Calculated properties

According to PBE, HfTi2Fe [P4/mmm, tetragonal] has an electronic density of states near the Fermi level (within about 0.2 eV) of 1.034 states/eV per atom and a mean magnitude of the group velocity on the Fermi surface of 3.033 10⁵ m/s. According to PBE, InScNP [P3m1, trigonal] has a calculated bandgap energy of 0.79 eV. At the PBEsol+D3(BJ) level, In5AlP6 [P3m1] shows an isotropic aggregate V_S of 2.704 km s⁻¹ and a Debye temperature from elastic constants of 310.6 K. At the PBE level, Hf3WO8 [Cmmm, orthorhombic] shows a maximum first-shell Hf–neighbour separation r_max of 2.121 Å. At the PBEsol level, GaIn5As6 [Pmm2, orthorhombic] shows a volume of 27.3 Å3/atom. At the B3LYP level, SrTiO3 [P4/mbm, tetragonal] shows a calculated bandgap energy of 3.63 eV. Measurements on SrTiO3 (cubic perovskite, Pm-3m) find a band gap of 3.2 eV. According to PBEsol, TiSiO4 [I41md, tetragonal] has a heat of formation of -2.91 eV/atom. According to r2SCAN+rVV10, B4N3Sb [Amm2, orthorhombic] has an electronic density of states near the Fermi level (within about 0.4 eV) of 0.104 states/eV per atom. At the GLLB-SC level, zinc-blende GaP [F-43m] shows a hole conductivity effective mass (directional harmonic mean) of 0.232 m0. Experimentally, it has a hole mass of 0.6 m_e (weighted average). According to EAM (force field), TiTaMo4 [Amm2, orthorhombic] (+0.8% axial strain in the [001] direction) has an E_strained − E_unstrained of 0.847 meV atom⁻¹ and an applied uniaxial stress (σ > 0 for tension) of 2.093 GPa. At the MACE-MPA-0 (machine-learned potential) level, ordered Cd0.25Hg0.75S0.5Se0.5 [P3m1, trigonal] (8 GPa) shows a volume of 25.3 Å3/atom. According to LDA, RuAl2 [I4/mmm, tetragonal] (15 GPa) has a calculated bandgap energy of 0.00 eV. Experimentally, RuAl2 (Fddd) at ambient pressure has a band gap of 0.3 eV (polycrystal, 95% dense, Arrhenius fit of resistivity above 500 K).